Calculated properties

* B2 cobalt aluminide (space group Pm-3m, no. 221), ε_biax = -0.8% in the (001) plane: r²SCAN volume 11.1 Å³/atom
* LiAg (space group R-3m): GGA-PBEsol volume 15.0 Å³/atom [measured: LiAg (Pm-3m): volume = 15.90 Å³/atom (diffraction)]
* Pt2Si (space group I4/mmm), at 3 GPa: GGA-PBEsol volume 15.1 Å³/atom [measured: Pt2Si (I4/mmm) at ambient pressure: volume = 15.49 Å³/atom (diffraction)]
* Ti2Ga (space group P6_3/mmc, no. 194), ε_biax = -4.5% in the (0001) plane: r²SCAN volume 14.9 Å³/atom [measured: unstrained Ti2Ga (P63/mmc): volume = 16.15 Å³/atom (diffraction)]
* fluorite-type PtGa2 (space group Fm-3m): revPBE volume 18.6 Å³/atom [measured: volume = 17.21 Å³/atom (diffraction)]
* dibarium nitride (space group R-3m, no. 166), ε_biax = +2% in the (0001) plane: SevenNet-l3i5 (machine-learned potential) volume 37.2 Å³/atom [measured: unstrained Ba2N (R-3m): volume = 35.03 Å³/atom (293 K, diffraction)]
* cubic scandium nitride: LDA volume 10.9 Å³/atom [measured: volume = 10.94 Å³/atom (diffraction)]
* NaCl-type silver iodide: r²SCAN volume 28.7 Å³/atom [measured: AgI (P6mm): volume = 34.45 Å³/atom (diffraction)]
* zinc-blende InP (space group F-43m), -1.5% biaxial strain in the (001) plane: GGA-PBEsol volume 25.1 Å³/atom [measured: unstrained InP (F-43m): volume = 25.03 Å³/atom (diffraction)]
* tetragonal SiS2 (space group I-42d), -1.5% biaxial strain in the (001) plane: PBE+D3(BJ) volume 20.7 Å³/atom [measured: unstrained SiS2 (I-42d): volume = 21.34 Å³/atom (diffraction)]
* copper scandium oxide (space group R-3m, no. 166): PET-OMat-S (machine-learned potential) volume 11.1 Å³/atom [measured: CuScO2 (P63/mmc): volume = 12.77 Å³/atom (50 K, diffraction)]
* D022 VAl3 (space group I4/mmm), at 3 GPa: PET-MAD-S 1.6 (machine-learned potential) volume 14.1 Å³/atom
* B3 aluminum phosphide, at p = 4 GPa: GGA-PBEsol volume 19.6 Å³/atom
* GaAlSb2 (space group C222, no. 21): GGA-PBEsol volume 22.9 Å³/atom
* HfSiC2 (space group P3m1), at 2 GPa: PET-OMAD-S (machine-learned potential) volume 12.9 Å³/atom
* BaCa3S4 (space group Pm-3m, no. 221): AM05 volume 25.7 Å³/atom